DFT results

Crystal	Symmetry	System	Theory	Remark	Result	measured
MnGeO3	R3c	-	rigid-ion Morse (force field)	doubtful	shear modulus (VRH average) 114.5 GPa; Hill Young's modulus EH 290.9 GPa; ν_VRH 0.270; polycrystalline longitudinal elastic wave velocity vl 7.881 km s⁻¹; aggregate shear-wave velocity VS 4.422 km s⁻¹; Debye temperature ΘD from the average sound velocity 681.0 K	MnGeO3 (ilmenite structure, R-3): longitudinal speed of sound 6.96 km/s (polycrystal), transverse speed of sound 3.61 km/s (polycrystal); MnGeO3 (orthopyroxene (enstatite type), Pbca): Debye temperature 230 K (calorimetric, from heat capacity between 15.6 and 29 K)
wurtzite BeO	-	+1.6% biaxial strain in the (10-10) plane	revPBE+D3(BJ)	-	calculated direct band gap 7.335 eV	unstrained BeO (P63mc): band gap 10.6 eV
CaHfO2S	P4/mmm	at 6 GPa	PBE0@PBE	-	calculated band gap 4.64 eV	-
B6N5As	Cm	at 4 GPa	GFN1-xTB (tight binding)	-	average volume per atom 7.1 Å³ per atom	-
Co4InBi	P-6m2	at 3 GPa	vdW-DF-cx	-	calculated band gap 0.00 eV	-
In7P5As2	C2	C2 order with 43% unlike pairs	PBEsol	-	average volume per atom 26.2 Å³ per atom	-
GeZrBi2Br2	-	sheet	PBE	doubtful	mean density of states in a window of roughly ±0.2 eV centred on EF 0.526 states/eV per atom	-
PbHfO3	P4mm	-	PBEsol	-	average volume per atom 14.1 Å³ per atom	PbHfO3 (Pbam): volume 13.97 Å³/atom (diffraction)
ordered TaWSe3.5Te0.5	P1	+2.4% uniaxial strain along [001]	r²SCAN+D3(BJ)	-	calculated band gap 0.00 eV	-
WSiC2	P3m1	-	PBEsol	-	average volume per atom 11.5 Å³ per atom	-
ZrNbCN	R3m	-	PBEsol	-	calculated band gap 0.00 eV	-
Ti2CN	P4/mmm	+2% uniaxial strain along [100], other dimensions held	PBE	-	total DOS at the Fermi energy 0.329 states/eV per atom; mean carrier speed at the Fermi energy 5.832 10⁵ m/s; elastic strain energy 6.238 meV atom⁻¹; tension-positive uniaxial stress 9.805 GPa	-
alpha-Si3N4	-	-1.5% biaxial strain in the (10-10) plane, other dimensions held	PBEsol	-	elastic strain energy 8.329 meV atom⁻¹; mean in-plane stress σ∥ (positive = tensile) -8.632 GPa	-
tetragonal PbTiO3	-	-	GW (G0W0@PBE)	-	calculated band gap 3.24 eV	-
SnPtS2Se2	-	sheet, +2.4% biaxial strain in its plane	PW91	-	average electron effective mass 0.56 mₑ	-
LaLuAl2O6	I-42m	-1.5% biaxial strain in the (001) plane	PBE	-	strain along the (001) plane normal 1.169 %	-
Au2PbPSb	Amm2	-	WC	-	calculated band gap 0.00 eV	-
ordered CdS0.8Se0.2	R3m	-	LDA	-	formation energy per atom -0.66 eV/atom	-
PbSi4C5	R3m	-1.2% biaxial strain in the (0001) plane	GFN1-xTB (tight binding)	-	harmonic mean of the directional hole effective masses 1.511 mₑ; elastic strain energy 4.924 meV atom⁻¹; mean in-plane stress σ∥ (positive = tensile) -5.436 GPa	-
TiGeSi	Fdd2	-1.6% biaxial strain in the (001) plane	r2SCAN	-	mean density of states in a window of roughly ±0.2 eV centred on EF 0.326 states/eV per atom	-
EuSrTi2O6	I-42m	+1% biaxial strain in the (100) plane	PBEsol	-	average volume per atom 11.8 Å³ per atom	-
MgSn3Cd2O6	P4mm	-	HSE06@PBE	-	calculated band gap 0.89 eV	-
ordered Ca0.5Sr0.5HfO3	Amm2	-	PBE	doubtful: it includes the strain energy of another functional's geometry	formation energy per atom -3.36 eV/atom	-
ferruccite (NaBF4)	-	+3.6% shear strain between [010] and [001]	PBEsol	-	static dielectric constant 4.7	-
InLiO	P4/mmm	-0.8% biaxial strain in the (110) plane	LDA	-	average volume per atom 12.6 Å³ per atom	-
ordered Ge0.5Sn0.5O2	Cmmm	-	GW (G0W0@PBEsol)	-	calculated band gap 2.13 eV	-
SnSi5	P21/m	+1% biaxial strain in the (001) plane	PET-MAD-S 1.6 (machine-learned potential)	-	elastic strain energy 2.230 meV atom⁻¹; mean in-plane stress σ∥ (positive = tensile) 1.593 GPa	-
AgGaAsCl	I212121	-	MACE-MPA-0 (machine-learned potential)	without LO-TO splitting	maximum zone-center phonon frequency (no LO-TO splitting) 260 1/cm	-
B8 AlAs	-	-	PBE	doubtful: it includes the strain energy of another functional's geometry	energy difference ΔE with respect to the zincblende phase 244.8 meV atom⁻¹	-
InMnO3	P63/mmc	-	PBE	not the ground state	mean density of states in a window of roughly ±0.2 eV centred on EF 0.166 states/eV per atom; spin polarization near EF -8.77 %; largest single-site spin moment (m_max) 3.241 Bohr magnetons	InMnO3 (P63cm): ordered moment 3.25 μB (for Mn, at 1.5 K, by neutron diffraction, on a powder)
In2Ga4ScAlSe12	P1	-	PBEsol0	-	calculated band gap 1.91 eV	-
TaWS2Se2	-	sheet	PBEsol	-	mean density of states in a window of roughly ±0.2 eV centred on EF 0.480 states/eV per atom	-